Computed values

PBEsol+D3(BJ) predicts that monoclinic ordered Hg0.25Zn0.75S (Cm, no. 8) (at 0.5 GPa) has a volume of 20.0 Å³/atom.
HSE12s gives TiMoSi4C6 (Pmm2) a volume of 11.0 Å³/atom.
GGA-PBEsol gives orthorhombic AgAuCaSr (Amm2, no. 38) a volume of 27.2 Å³/atom.
MS-PBEl gives tetragonal Ni2CaSi2N (I4/mmm, no. 139) a volume of 13.8 Å³/atom.
GGA-PBEsol predicts that tetragonal GaMg2AgO4 (I-42m, no. 121) has a volume of 12.6 Å³/atom.
GGA-PBEsol predicts that hexagonal LiAgNaSb (P63mc, no. 186) has a volume of 21.3 Å³/atom.
r²SCAN predicts that monoclinic ZnAg2SiSSe3 (Cm, no. 8) has a volume of 23.2 Å³/atom.
r²SCAN gives rhombohedral Y3LaBa3O9 (R3, no. 146) a volume of 17.8 Å³/atom.
GFN1-xTB (tight binding) predicts that rhombohedral Ti2ZrSe6 (R-3, no. 148) (+3% biaxial strain in the (0001) plane) (remark: doubtful: it relaxed to a cell whose proportions differ from the given one's by over 8%) has a volume of 21.4 Å³/atom.
GGA-PBEsol predicts that KTaF6 (R-3m) has a volume of 16.1 Å³/atom.
PET-OMat-S (machine-learned potential) gives monoclinic GaIn3Y4Se2 (Pm, no. 6) a volume of 25.4 Å³/atom.
SG4 predicts that ZrPdAg (I4mm) has a volume of 17.5 Å³/atom.
LDA+U gives rhombohedral PbSrF6 (R-3m, no. 166) a volume of 13.6 Å³/atom. Experiment gives PbSrF6 (P42/mmc) a volume of 15.20 Å³/atom (diffraction).
r2SCAN+D3(BJ) predicts that trigonal Zr3SSe5 (P3m1, no. 156) (at 2 GPa) has a volume of 23.8 Å³/atom.
PET-OMAD-S (machine-learned potential) predicts that MgZn3Se3Te (Amm2) has a volume of 24.7 Å³/atom.
MACE-MPA-0 (machine-learned potential) gives tetragonal SnMgNa2Se4 (I-4, no. 82) (at 1 GPa) a volume of 28.6 Å³/atom.
GGA-PBEsol gives monoclinic Al2In2N3As (C2, no. 5) a volume of 15.1 Å³/atom.
PET-OMat-S (machine-learned potential) predicts that trigonal ThNa2As2 (P-3m1, no. 164) has a volume of 26.8 Å³/atom.
MACE-MPA-0 (machine-learned potential) predicts that rhombohedral ordered CaSe0.5Te0.5 (R-3m, no. 166) has a volume of 29.6 Å³/atom.
r2SCAN+D3(BJ)-ATM+SOC predicts that rhombohedral Sn3S3Se2Te (R3, no. 146) has a volume of 26.0 Å³/atom.
BEEF-vdW predicts that cubic SnCa3Se4 (Pm-3m, no. 221) has a volume of 27.7 Å³/atom.
SevenNet-l3i5 (machine-learned potential) predicts that MnP-type ZrTe has a volume of 24.9 Å³/atom. As measured, it has a volume of 24.20 Å³/atom (293 K, diffraction).
PET-OMat-S+D3(BJ) (machine-learned potential) gives monoclinic Cs4H4TeSSe2 (Cm, no. 8) a volume of 33.3 Å³/atom.
r2SCAN+SOC gives orthorhombic In2GaZnAu4Ba2 (C222, no. 21) (+2% biaxial strain in the (001) plane) a volume of 24.8 Å³/atom.
r2SCAN+D3(BJ)-ATM predicts that orthorhombic MgCaO2 (Pmmn, no. 59) (+2.4% biaxial strain in the (001) plane) has a volume of 11.9 Å³/atom.
vdW-DF-cx gives NbPt2 (P6/mmm) (at 12 GPa) a volume of 15.2 Å³/atom. In the lab, NbPt2 (Immm) at ambient pressure shows a volume of 15.60 Å³/atom (diffraction).
r²SCAN predicts that BeZnSn2As4 (I-42m) has a volume of 23.7 Å³/atom.
BEEF-vdW predicts that Ta5Pt3 (Cmmm) has a volume of 17.1 Å³/atom.
PBEsol+D3(BJ) gives wurtzite AlN (-1.2% biaxial strain in the (10-10) plane) a volume of 10.2 Å³/atom. In experiments on unstrained AlN (P63mc), the volume is 10.43 Å³/atom (diffraction).
r²SCAN predicts that Ir2AgZn3 (Cmmm) has a volume of 14.0 Å³/atom.
HSE gives Ba4Sr6PdPt (C2/m) a volume of 51.7 Å³/atom.
LDA predicts that cubic Al2CoRh (Fm-3m, no. 225) has a volume of 12.0 Å³/atom.